Computed values

Within r2SCAN+U, Be3 Mn4 O12 S1 Si3 [#218] is found to have a modulus of the manganese nuclear quadrupole coupling e²Qq/h of 10.6 MHz, a highest pure quadrupole resonance frequency of manganese of 3.18 MHz, an electric field gradient (EFG) Vzz at silicon nuclei of 0.35 ×10²¹ V/m², a Si-site field-gradient asymmetry parameter of 0.00, an electric field gradient (EFG) Vzz at oxygen nuclei of -4.75 ×10²¹ V/m² and an O-site field-gradient asymmetry parameter of 0.94. Within r2SCAN+U, the cobalt manganese ruthenium oxide CoMnRuO₆ [#102] is found to have a nearest-neighbour bond length d(Co–O) of 1.88 Å, a nearest-neighbour bond length d(Mn–O) of 1.88 Å and a nearest-neighbour bond length d(Ru–O) of 1.90 Å. the Sr-Au-Bi compound SrAu₆Bi₂ [#71] was studied in r2SCAN, where its n(Au 5d) per atom summed over filled states equals 9.8, its DOS-weighted average of E − EF over occupied Au 5d states equals -4.27 eV, its n(Bi 6s) per atom summed over filled states equals 1.9, its DOS-weighted average of E − EF over occupied Bi 6s states equals -10.99 eV, its n(Bi 6p) per atom summed over filled states equals 3.4 and its DOS-weighted average of E − EF over occupied Bi 6p states equals -3.32 eV. Within r2SCAN, La1 N1 O5 Ta2 [#1] is found to have a n(La 5d) per atom summed over filled states of 1.1, a centre of gravity of the occupied La 5d states with respect to the top of the valence band of -3.66 eV, a n(La 4f) per atom summed over filled states of 0.2, a centre of gravity of the occupied La 4f states with respect to the top of the valence band of -2.57 eV, a n(Ta 5d) per atom summed over filled states of 2.4 and a centre of gravity of the occupied Ta 5d states with respect to the top of the valence band of -4.22 eV. CaGe [Cmcm] was studied in r2SCAN, where its ε″ (interband, 0.5 eV) equals 5.8, its ε″ (interband, 0.75 eV) equals 7.4, its ε″ (interband, 1 eV) equals 8.1, its ε″ (interband, 1.25 eV) equals 4.5, its ε″ (interband, 1.5 eV) equals 3.8 and its ε″ (interband, 2 eV) equals 6.9. the Zr-Cu-Pb compound Zr₅CuPb₃ [#193] was studied in r2SCAN, where its ε″ (interband, 3 eV) equals 14 and its ε″ (interband, 5 eV) equals 13. the potassium gallium hydride KGaH₂ [#63] was studied in r2SCAN, where its bulk-to-shear modulus ratio equals 1.65, its longitudinal speed of sound equals 3.90 km/s, its transverse wave speed cT equals 2.26 km/s, its mean acoustic wave velocity equals 2.50 km/s, its Debye temperature TD equals 285 K and its lower limit of lattice thermal conductivity equals 0.68 W m⁻¹ K⁻¹. Within r2SCAN+U, the calcium chromium oxide CaCrO₃ [#15] is found to have a n(Cr 3d) per atom summed over filled states of 4.0, a centre of gravity of the occupied Cr 3d states with respect to the top of the valence band of -3.62 eV, a n(O 2p) per atom summed over filled states of 5.0 and a centre of gravity of the occupied O 2p states with respect to the top of the valence band of -3.25 eV. M-YTaO4 [C2/c] was studied in r2SCAN, where its mean atoms-in-molecules (AIM) basin volume for Y equals 11.9 Å^3, its mean atoms-in-molecules (AIM) basin volume for Ta equals 9.5 Å^3 and its mean atoms-in-molecules (AIM) basin volume for O equals 13.0 Å^3. Within r2SCAN, Mg5Ga2 [Ibam] is found to have a mean atoms-in-molecules (AIM) basin volume for Mg of 8.2 Å^3 and a mean atoms-in-molecules (AIM) basin volume for Ga of 50.1 Å^3. NiTi6N3 [P21/m] was studied in r2SCAN, where its mean atoms-in-molecules (AIM) basin volume for Ni equals 20.4 Å^3, its mean atoms-in-molecules (AIM) basin volume for Ti equals 10.9 Å^3 and its mean atoms-in-molecules (AIM) basin volume for N equals 11.4 Å^3. Within r2SCAN, BaMgRhGa2 [P4/mmm] is found to have a CIELAB lightness L* of 73, an a* (CIELAB colour) of 1, a CIELAB b* of -6 and a metric chroma C*ab of 6. the lithium silver indium chloride Li₂AgInCl₆ [#146] was studied in r2SCAN shifted to the HSE06 gap, where its no(589 nm) equals 1.87 and its refractive index nc at 589 nm equals 1.86. Within r2SCAN+rVV10, BiTeBr [P63mc] is found to have an enthalpy of formation of -0.55 eV per atom. In the lab, BiTeBr (P3m1) shows a formation enthalpy of -127.2 kJ/mol (298 K, from decomposition vapour pressure data). the strontium palladium phosphide Sr₂PdP₃ [#14] was studied in r2SCAN, where its enthalpy of formation equals -1.05 eV per atom. C₈H₈Ag₂N₆O₁₁Zn [#2] was studied in r2SCAN+rVV10, where its bulk-to-shear modulus ratio equals 3.33, its longitudinal speed of sound equals 4.25 km/s, its transverse wave speed cT equals 1.97 km/s, its mean acoustic wave velocity equals 2.21 km/s, its Debye temperature TD equals 306 K and its lower limit of lattice thermal conductivity equals 0.98 W m⁻¹ K⁻¹. C6 Cs2 Fe1 Li1 N6 [#225] was studied in r2SCAN, where its calculated minimum direct band gap equals 0.93 eV. Within r2SCAN, the Sc-Pd-Pt compound Sc₅PdPt₂ [#55] is found to have an unscreened Drude ħω_p of 2.47 eV, a minimum unscreened plasma energy over polarizations of 2.15 eV, an energy of the lowest plasmon mode of 12.00 eV, a localized surface plasmon resonance quality factor −ε1/ε2 at 633 nm of 0.19, a solar absorptance of an opaque sample of 46 % and a visible light transmittance of a 10 nm film of 37 %. Within r2SCAN, the Zr-Pd-Al compound ZrPdAl [#189] is found to have an elastic constant C11 of 230 GPa, an elastic constant C12 of 89.8 GPa, an elastic constant C13 of 124 GPa, an elastic constant C33 of 180 GPa and an elastic constant C44 of 84.9 GPa. elpasolite Cs₂LiLaCl₆ was studied in r2SCAN+rVV10, where its enthalpy of formation equals -2.53 eV per atom. Within r2SCAN with spin–orbit coupling, Na6ZrO5 [I4mm] is found to have a spin-orbit-induced spin splitting in the valence band of 0.00 meV and a SOC-induced conduction-band spin splitting of 0.00 meV. the Sr-Pd-Zn compound Sr₂Pd₃Zn₂ [#12] was studied in r2SCAN, where its nearest-neighbour bond length d(Pd–Zn) equals 2.57 Å and its nearest-neighbour bond length d(Sr–Zn) equals 3.08 Å. Within r2SCAN, the indium titanium selenide InTiSe₂ [#160] is found to have a volume-specific absorption cross-section σ_abs/V of a small sphere in H₂O (400–700 nm) of 17 μm²/μm³ and a volume-specific absorption cross-section σ_abs/V of a small sphere in H₂O (700–1350 nm) of 7.3 μm²/μm³. Within r2SCAN, CuAuSb [F-43m] is found to have a reflection dip wavelength λ_dip of 660 nm and a R at the reflectance dip of 52 %. the silver rhodium fluoride AgRhF₄ [#14] was studied in r2SCAN, where its hydrostatic pressure coefficient of the energy gap equals 15.7 meV/GPa, its calculated bandgap volume deformation potential αV equals -0.90 eV, its calculated derivative of the smallest direct gap with respect to ln V equals -1.39 eV and its B equals 57.7 GPa. the Pt-Cu-Au compound PtCu₃Au₄ [#12] was studied in r2SCAN, where its V/N equals 15.2 A^3/atom. the Ca-Ni compound Ca₅Ni₃ [#140] was studied in r2SCAN, where its CIELAB lightness L* equals 79, its a* (CIELAB colour) equals 1, its CIELAB b* equals 1 and its metric chroma C*ab equals 2. the Fe-Rh-Pt compound FeRh₆Pt₅ [#71] was studied in r2SCAN, where its n(Fe 3d) per atom summed over filled states equals 6.4, its DOS-weighted average of E − EF over occupied Fe 3d states equals -3.74 eV, its n(Rh 4d) per atom summed over filled states equals 8.2, its DOS-weighted average of E − EF over occupied Rh 4d states equals -2.79 eV, its n(Pt 5d) per atom summed over filled states equals 8.9 and its DOS-weighted average of E − EF over occupied Pt 5d states equals -3.84 eV. the barium gold zinc germanide BaAuZnGe₂ [#119] was studied in r2SCAN, where its CIELAB lightness L* equals 76, its a* (CIELAB colour) equals -1, its CIELAB b* equals -4 and its metric chroma C*ab equals 4. Within r2SCAN, the nickel tin boride Ni₂₀Sn₃B₆ [#225] is found to have a ⟨q_Bader⟩(Ni) of -0.01 e, a ⟨q_Bader⟩(Sn) of 0.73 e and a ⟨q_Bader⟩(B) of -0.32 e. the Y-Sc-Ag compound YScAg₄ [#123] was studied in r2SCAN (remark: metallic, and in good metals electrons carry most of the heat), where its bulk-to-shear modulus ratio equals 2.45, its longitudinal speed of sound equals 4.20 km/s, its transverse wave speed cT equals 2.16 km/s, its mean acoustic wave velocity equals 2.42 km/s, its Debye temperature TD equals 266 K and its lower limit of lattice thermal conductivity equals 0.65 W m⁻¹ K⁻¹. the cesium plutonium chloride CsPuCl₁₄ [#5] was studied in r2SCAN+rVV10, where its magnetic polarization J equals 0.064 T and its spin polarisation at the Fermi level equals 65 %.